DFT results

DFT-r2SCAN predicts that LiCa₄B₃N₆ (space group #229) has a formation energy per atom of -1.3 eV atom⁻¹.

DFT-r2SCAN predicts that α-BBO has a formation energy per atom of -2.9 eV atom⁻¹.

r2SCAN+U gives KNiF₄ (space group #123) a formation energy per atom of -2.3 eV atom⁻¹.

DFT-r2SCAN gives Ca2Ag9Al8 (space group R-3m) a formation energy per atom of -0.2 eV atom⁻¹.

r2SCAN+rVV10 gives MgAlPSe (space group #31) a formation energy per atom of -1.0 eV atom⁻¹.

DFT-HSE06 gives Mn₂SeS (space group #166) a formation energy per atom of -1.1 eV atom⁻¹.

DFT-HSE06 gives Ruddlesden-Popper Sr2HfO4 (space group I4/mmm) a formation energy per atom of -3.2 eV atom⁻¹.

DFT-r2SCAN gives Au3Hg (space group R-3m) a formation energy per atom of 0.1 eV atom⁻¹. In the lab, Au3Hg (phase not stated) shows a formation enthalpy of -0.0065 eV/atom.

r2SCAN+rVV10 predicts that LaTiGe (space group P4/nmm) has a formation energy per atom of -0.7 eV atom⁻¹.

DFT-r2SCAN gives AcNi2Sn2 (space group I4/mmm) a formation energy per atom of -0.5 eV atom⁻¹.

r2SCAN+U gives Li2VSiO5 (space group P4/nmm) a formation energy per atom of -2.7 eV atom⁻¹.

DFT-r2SCAN predicts that Th₂GeO₆ (space group #142) has a formation energy per atom of -3.4 eV atom⁻¹.

r2SCAN+U predicts that monoclinic double perovskite Lu₂NiMnO₆ has a formation energy per atom of -2.8 eV atom⁻¹.

r2SCAN+rVV10 gives AgCuBr2 (space group P4/nmm) a formation energy per atom of -0.3 eV atom⁻¹.

r2SCAN+rVV10 predicts that YPaBr8 (space group P2/c) has a formation energy per atom of -1.8 eV atom⁻¹.

r2SCAN+rVV10 gives LiBi₃O₄I₂ (space group #63) a formation energy per atom of -1.4 eV atom⁻¹.

DFT-r2SCAN predicts that lithium orthosilicate (Li₄SiO₄) (space group #5) has a formation energy per atom of -2.5 eV atom⁻¹. When Li4SiO4 (P21/m) is measured, the formation enthalpy is -556.9 kcal/mol (298 K).

DFT-r2SCAN gives RhVO4 (space group P-1) a formation energy per atom of -1.8 eV atom⁻¹.

DFT-r2SCAN predicts that LaMoRu₄Ge₃ (space group #107) has a formation energy per atom of -0.5 eV atom⁻¹.

r2SCAN+U gives iron(III) fluoride (FeF₃) (space group #155) a formation energy per atom of -2.6 eV atom⁻¹. When FeF3 (R-3c) is measured, the formation enthalpy is -1020 kJ/mol.

DFT-r2SCAN predicts that Ba₂Nb₃O₉ (space group #123) has a formation energy per atom of -3.1 eV atom⁻¹.

r2SCAN+U predicts that FeIn₂O₄ (space group #141) has a formation energy per atom of -1.8 eV atom⁻¹.

DFT-r2SCAN gives lithium manganese(III) oxide (LiMnO₂) (space group #88) a formation energy per atom of -2.2 eV atom⁻¹. Experimentally, LiMnO2 (Pmmn) has a formation enthalpy of -839.4 kJ/mol (powder, 300 K).

r2SCAN+U gives BiMnTaO₆ (space group #149) a formation energy per atom of -2.3 eV atom⁻¹.

DFT-r2SCAN gives CsBiHf₂O₆ (space group #25) a formation energy per atom of -2.8 eV atom⁻¹.

r2SCAN+U predicts that AgTiF₆ (space group #26) has a formation energy per atom of -2.6 eV atom⁻¹.

DFT-r2SCAN predicts that Zr₃TaMoC₅ (space group #160) has a formation energy per atom of -0.7 eV atom⁻¹.

DFT-HSE06 gives alpha-sodium disulfide a formation energy per atom of -0.9 eV atom⁻¹. Measurements on NaS (P-62m) find a formation enthalpy of -1.068 eV/atom.

r2SCAN+U+rVV10 predicts that CrVO₃(OH) (space group #6) has a formation energy per atom of -2.1 eV atom⁻¹.

DFT-PBE predicts that KZn₄P₃ (space group #166) has a formation energy per atom of -0.3 eV atom⁻¹.

r2SCAN+U predicts that NiTcF₆ (space group #163) has a formation energy per atom of -2.4 eV atom⁻¹.

r2SCAN+U predicts that GdBiFe2O6 (space group Pmc21) has a formation energy per atom of -2.2 eV atom⁻¹.